{"formula": "tetragonal PbSnHf₂O₆", "sg": "P4/mmm, no. 123", "case": "under 3 GPa", "xc": "PBE", "volume [Å³ per atom]": 14}
{"formula": "rhombohedral ordered Cd₀.₆Hg₀.₄Te", "sg": "R3m, no. 160", "case": "under 1.5 GPa", "xc": "PBE", "volume [Å³ per atom]": 35}
{"formula": "monoclinic Pd₃Cd₄", "sg": "C2/m, no. 12", "xc": "PBE", "volume [Å³ per atom]": 21}
{"formula": "ScGe2SbTe5", "sg": "P3m1", "xc": "rev-vdW-DF2", "volume [Å³ per atom]": 29}
{"formula": "trigonal Tl₂Ga₂SSe₃", "sg": "P3m1, no. 156", "xc": "MACE-MPA-0+D3(BJ) (machine-learned potential)", "volume [Å³ per atom]": 26}
{"formula": "SnWO5", "sg": "I4mm", "case": "at 5 GPa", "xc": "r2SCAN", "volume [Å³ per atom]": 18}
{"formula": "fluorite-type CoSi₂", "case": "-1% (001) biaxial strain", "xc": "PBEsol", "volume [Å³ per atom]": 12, "lab value": "unstrained CoSi2 (Fm-3m): volume = 12.87 Å³/atom (diffraction)"}
{"formula": "Al3PAs2", "sg": "P3m1", "case": "+0.5% biaxial strain in the (0001) plane", "xc": "WC", "volume [Å³ per atom]": 22}
{"formula": "calcite-type FeBO3", "sg": "R-3c", "case": "+0.8% uniaxial strain along [0001]", "xc": "MACE-MPA-0 (machine-learned potential)", "remark": "not the ground state", "volume [Å³ per atom]": 9, "lab value": "unstrained FeBO3 (R-3c): volume = 8.95 Å³/atom (diffraction)"}
{"formula": "hexagonal IrRhAg₆", "sg": "P6̄m2, no. 187", "xc": "PBEsol", "volume [Å³ per atom]": 16}
{"formula": "tetragonal ordered Ga₀.₅In₀.₅N", "sg": "P4/mmm, no. 123", "case": "under 3 GPa", "xc": "PBEsol", "volume [Å³ per atom]": 11}
{"formula": "monoclinic NaMnCu₂F₇", "sg": "C2/c, no. 15", "xc": "PBE+U", "volume [Å³ per atom]": 13}
{"formula": "tetragonal WCoCuAl", "sg": "P4mm, no. 99", "case": "uniaxially strained by +1% along [100]", "xc": "MACE-MPA-0 (machine-learned potential)", "volume [Å³ per atom]": 13}
{"formula": "trigonal GaAlNAs", "sg": "P3m1, no. 156", "case": "-2% (0001) biaxial strain", "xc": "LDA", "volume [Å³ per atom]": 16}
{"formula": "GaB3N2As2", "sg": "P3m1", "xc": "GFN1-xTB (tight binding)", "volume [Å³ per atom]": 13}
{"formula": "cubic TiGe", "sg": "F4̄3m, no. 216", "xc": "PBE", "volume [Å³ per atom]": 25}
{"formula": "trigonal In₂AlAs₂Sb", "sg": "P3m1, no. 156", "xc": "PBEsol", "volume [Å³ per atom]": 28}
{"formula": "orthorhombic BaGe", "sg": "Cmcm, no. 63", "xc": "PET-OMAD-S (machine-learned potential)", "volume [Å³ per atom]": 32, "lab value": "volume = 32.45 Å³/atom (diffraction)"}
{"formula": "monoclinic MgSiO₃", "sg": "C2/m, no. 12", "case": "+4.5% (001) biaxial strain", "xc": "PBEsol", "volume [Å³ per atom]": 11, "lab value": "unstrained MgSiO3 (Pbca): volume = 10.43 Å³/atom (diffraction)"}
{"formula": "LiF", "case": "uniaxially strained by -0.5% along [001]", "xc": "PBE", "volume [Å³ per atom]": 8, "lab value": "unstrained LiF (Fm-3m): volume = 8.17 Å³/atom (diffraction)"}
{"formula": "SnSb", "sg": "P4/mmm", "case": "-0.75% uniaxial strain along [110]", "xc": "PBE+D3(BJ)", "volume [Å³ per atom]": 28, "lab value": "unstrained SnSb (Fm-3m): volume = 28.79 Å³/atom (diffraction)"}
{"formula": "monoclinic ordered Hf₀.₃₇₅Ti₀.₆₂₅N", "sg": "P2/m, no. 10", "case": "+3% (001) biaxial strain", "xc": "r2SCAN", "volume [Å³ per atom]": 11}
{"formula": "NaAgO", "sg": "P-42m", "xc": "PBE", "volume [Å³ per atom]": 20, "lab value": "NaAgO (I-4m2): volume = 17.37 Å³/atom (diffraction)"}
{"formula": "Cu2SSe", "sg": "P-6m2", "case": "at 6 GPa", "xc": "WC", "volume [Å³ per atom]": 17}